{"compound": "AgCuHgSnTe4", "space_group": "I-4", "method": "DFT (PBEsol)", "Voigt–Reuss–Hill shear modulus [GPa]": 16.06, "Hill-averaged Young's modulus [GPa]": 43.36, "elastic constant C11 [GPa]": 61.97, "elastic constant C12 [GPa]": 41.61, "elastic constant C13 [GPa]": 41.61, "elastic constant C33 [GPa]": 59.39}
{"compound": "Ru2Ge", "space_group": "Immm", "method": "hybrid DFT (HSE06)", "average volume per atom [Å^3/atom]": 14}
{"compound": "TaN", "space_group": "Pm-3m", "experiment": "TaN (P6/mmm): volume = 11.28 Å³/atom (diffraction)", "method": "DFT (r2SCAN)", "average volume per atom [Å^3/atom]": 13}
{"compound": "Ti2Si", "space_group": "P63/mmc", "method": "WC", "remark": "doubtful: it includes the strain energy of another functional's geometry", "heat of formation [eV/atom]": -0.7}
{"compound": "MgTiRhTl", "space_group": "F-43m", "method": "DFT (PBEsol)", "bulk modulus [GPa]": 128}
{"compound": "Mo2WSe6", "space_group": "Cm", "system": "0.5 GPa", "method": "HSE06+D3", "lowest optical phonon frequency at Γ (imaginary shown as negative) [cm-1]": 119.2}
{"compound": "AgCuGa2Se4", "space_group": "I-42m", "method": "PET-OMAD-S (machine-learned potential)", "lowest optical phonon frequency at Γ (imaginary shown as negative) [cm-1]": 48.32, "directionally averaged lattice thermal conductivity κL at 300 K [W/m-K]": 1.940, "lattice thermal conductivity perpendicular to the c axis at 300 K [W/m-K]": 2.051, "phonon thermal conductivity along the c-axis at 300 K [W/m-K]": 1.716, "lattice thermal conductivity (κxx + κyy + κzz)/3 at 300 K with one isotope per element [W/m-K]": 1.951}
{"compound": "GdScO3", "space_group": "Pnma", "system": "+3% uniaxial strain along [100], other dimensions held", "experiment": "unstrained GdScO3 (Pnma): highest zone-centre phonon = 669 cm⁻¹ (single crystal, polarized Raman scattering at room temperature)", "method": "DFT (PBEsol)", "remark": "without LO-TO splitting", "highest optical phonon frequency at Γ [cm-1]": 622}
{"compound": "Pd2AuIn3", "space_group": "P-3m1", "method": "HSE12s", "bulk modulus [GPa]": 107}
{"compound": "Nb2AsP", "space_group": "R3m", "method": "hybrid DFT (HSE06)", "mean density of states in a window of roughly ±0.2 eV centred on EF [states/eV per atom]": 0.671, "Fermi-surface average of vF [10⁵ m/s]": 5.346}
{"compound": "SiCO4", "space_group": "P1", "method": "MACE-MPA-0 (machine-learned potential)", "bulk modulus [GPa]": 61}
{"compound": "Nb3Ta2Mo", "space_group": "Amm2", "method": "PET-OMat-S (machine-learned potential)", "lowest optical phonon frequency at Γ (imaginary shown as negative) [cm-1]": 108.7}
{"compound": "MgBePH", "space_group": "P3m1", "method": "HSEsol", "average volume per atom [Å^3/atom]": 12}
{"compound": "PbMgSSe", "space_group": "R3m", "method": "DFT (LDA)", "average volume per atom [Å^3/atom]": 22}
{"compound": "defect chalcopyrite CdGa2Te4", "space_group": "I-4", "method": "DFT (PBEsol)", "heat of formation [eV/atom]": -0.3}
{"compound": "TiNi2P2", "space_group": "I4/mmm", "system": "using the ScNi2P2 cell parameters", "method": "SCAN", "theoretical bandgap energy [eV]": 0.0}
{"compound": "antiperovskite Co4N", "system": "under biaxial strain of +3% in the (111) plane, other dimensions fixed", "method": "r2SCAN+SOC", "total magnetic moment per atom [Bohr magnetons per atom]": 1.4}
{"compound": "ZrCu2Ga2", "space_group": "I4/mmm", "method": "DFT (r2SCAN)", "remark": "without LO-TO splitting", "highest optical phonon frequency at Γ [cm-1]": 290}
{"compound": "CoRhAs2", "space_group": "Pmn21", "method": "DFT (PBEsol)", "mean density of states in a window of roughly ±0.4 eV centred on EF [states/eV per atom]": 0.543, "Voigt–Reuss–Hill shear modulus [GPa]": 71.59, "Hill-averaged Young's modulus [GPa]": 189.1, "frequency of the highest optical mode at Γ in the computed cell [cm-1]": 301.1, "E_mix (ref. RhAs and CoAs, both Pnma) [meV atom⁻¹]": 41.22, "Hill-averaged Poisson ratio": 0.321}
{"compound": "CsInW2O8", "space_group": "P-3m1", "method": "DFT (PBEsol)", "bulk modulus [GPa]": 27}
{"compound": "Pd5SbGe", "space_group": "P4/mmm", "method": "DFT (PBEsol)", "bulk modulus [GPa]": 173}
{"compound": "SrIn2", "space_group": "I41/amd", "method": "DFT (r2SCAN)", "ρ_calc [g/cm3]": 5.421, "average distance from each atom to its closest neighbor [Å]": 3.078, "a [Å]": 4.777, "unit-cell edge length c [Å]": 17.04, "average nearest-neighbor distance at the 3-coordinate In site [Å]": 2.799}
{"compound": "TiNi", "space_group": "Pnma", "experiment": "TiNi (austenite, Pm-3m): band gap = 0 eV (metallic, no gap)", "method": "hybrid DFT (HSE06)", "theoretical bandgap energy [eV]": 0.0}
{"compound": "LaLu2Ga2", "space_group": "I4/mmm", "method": "PET-OMat-S (machine-learned potential)", "remark": "without LO-TO splitting", "highest optical phonon frequency at Γ [cm-1]": 207}